rhombohedral LaFeO3 in R-3c, at 5 GPa / DFT-PBEsol / mean density of states in a window of roughly ±0.2 eV centred on EF: 0.562 states/eV per atom / spin polarization ratio near the Fermi energy: -61.07 % / maximum local spin moment: 2.302 μB [observed: LaFeO3 (orthorhombic perovskite, Pnma) at ambient pressure: ordered moment 3.9 μB (for Fe)]
Ga4LaSr in I-4m2 / DFT-HSE06 / mean density of states in a window of roughly ±0.2 eV centred on EF: 0.565 states/eV per atom
ZnCoCa2O2Se2 in P3m1 / DFT-PBEsol (remark: not the ground state) / mean density of states in a window of roughly ±0.2 eV centred on EF: 0.293 states/eV per atom / spin polarization ratio near the Fermi energy: -64.32 % / Hill-averaged shear modulus GH: 30.78 GPa / polycrystalline Young's modulus (Hill): 80.34 GPa / C11: 120.8 GPa / C12: 55.90 GPa
HfZrCoNi in Amm2 / AM05 / mean density of states in a window of roughly ±0.2 eV centred on EF: 0.808 states/eV per atom / mean Fermi velocity ⟨vF⟩: 2.963 10⁵ m/s
L12-ordered CuAu3, +2% isotropic strain within the (110) plane / HISS (remark: doubtful: the k-mesh, or the interpolation on it, may be too coarse) / mean density of states in a window of roughly ±0.2 eV centred on EF: 0.265 states/eV per atom / mean Fermi velocity ⟨vF⟩: 10.52 10⁵ m/s
Cu8Ag in I4/mmm, +2.4% equibiaxial strain in (001), other strain components zero / DFT-r2SCAN (remark: doubtful: the k-mesh, or the interpolation on it, may be too coarse) / mean density of states in a window of roughly ±0.2 eV centred on EF: 0.292 states/eV per atom
SnVS2Se2 in Pm, under an applied pressure of 6 GPa / DFT-r2SCAN / mean density of states in a window of roughly ±0.2 eV centred on EF: 0.486 states/eV per atom / spin polarization ratio near the Fermi energy: 63.40 % / maximum local spin moment: 1.324 μB
AgNb5 in Cmmm, -1.5% [100] uniaxial strain / DFT-r2SCAN / mean density of states in a window of roughly ±0.2 eV centred on EF: 0.936 states/eV per atom / strain energy: 1.723 meV atom⁻¹ / σ (uniaxial, tension positive): -2.018 GPa